{"formula": "NiAg7 intermetallic", "sg": "Cmmm, orthorhombic", "xc": "LDA", "density of states N(E) averaged over approximately EF ± 0.2 eV [states/eV per atom]": 0.350}
{"formula": "calcium fluoride", "sg": "P42/mnm, tetragonal", "xc": "PBE0@PBE", "calculated band gap Eg [eV]": 9.81, "experiment": "CaF2 (Fm-3m): band gap = 12.0 eV"}
{"formula": "AsCsNiO4", "sg": "Pna21, orthorhombic", "xc": "PBE+U", "a [Å]": 10.02, "b [Å]": 9.582, "lattice parameter c [Å]": 5.368}
{"formula": "ordered Ga0.5Al0.5P", "sg": "P3m1, trigonal", "case": "uniaxial strain ε = +0.75% along [11-20]", "xc": "optB88-vdW", "electron band mass [m_e]": 0.38}
{"formula": "NiS3Sb", "sg": "C2/m, monoclinic", "xc": "optB86b-vdW", "density of states N(E) averaged over approximately EF ± 0.2 eV [states/eV per atom]": 0.497}
{"formula": "ordered AlP0.5As0.5", "sg": "P-4m2, tetragonal", "case": "using the Ga2PAs cell parameters", "xc": "MACE-MPA-0 (machine-learned potential)", "remark": "without LO-TO splitting", "highest phonon wavenumber at q = 0 (without LO–TO splitting) [cm⁻¹]": 378}
{"formula": "calcium chloride", "sg": "Fm-3m, cubic", "xc": "PBEsol", "cell volume per atom [Å³/atom]": 24.3, "experiment": "CaCl2 (Pnnm): volume = 28.09 Å³/atom (diffraction)"}
{"formula": "NaRhPtBi intermetallic", "sg": "F-43m, cubic", "xc": "RPBE", "calculated band gap Eg [eV]": 0.00}
{"formula": "Ti2FeSeS2", "sg": "C2", "xc": "r2SCAN", "net spin moment [μB per atom]": 0.00}
{"formula": "Si7Ge", "sg": "P-43m", "xc": "Tersoff (force field)", "cell volume per atom [Å³/atom]": 20.3}
{"formula": "Co2O7SiW", "sg": "Cm, monoclinic", "xc": "PET-OMat-S (machine-learned potential)", "wavenumber of the lowest-lying optical phonon at the Brillouin zone centre (negative if imaginary) [cm⁻¹]": -25.06}
{"formula": "MgAgCd2 intermetallic", "sg": "Fm-3m, cubic", "xc": "PBE", "cell volume per atom [Å³/atom]": 20.2}
{"formula": "La2FeSnS6", "sg": "Fm-3m", "xc": "MACE-MPA-0 (machine-learned potential)", "formation energy per atom [eV per atom]": -0.95}
{"formula": "LiRh3", "sg": "Imm2", "case": "+0.8% biaxial strain in the (100) plane", "xc": "PBE", "a [Å]": 2.666, "b [Å]": 8.721, "lattice parameter c [Å]": 4.718, "mass density [g/cc]": 9.557, "mean nearest-neighbour distance [Å]": 2.615, "min. Rh–1NN distance [Å]": 2.600}
{"formula": "ordered Hg0.5Zn0.5Se", "sg": "C2/m, monoclinic", "xc": "PET-OMat-S (machine-learned potential)", "remark": "doubtful: it includes the strain energy of another functional's geometry", "ΔE relative to P-3m1 [meV per atom]": 92.23}
{"formula": "MoSSe", "sg": "P-6m2, hexagonal", "case": "+1.6% (0001) biaxial strain", "xc": "PBE+D3(BJ)", "wavenumber of the lowest-lying optical phonon at the Brillouin zone centre (negative if imaginary) [cm⁻¹]": 30.78}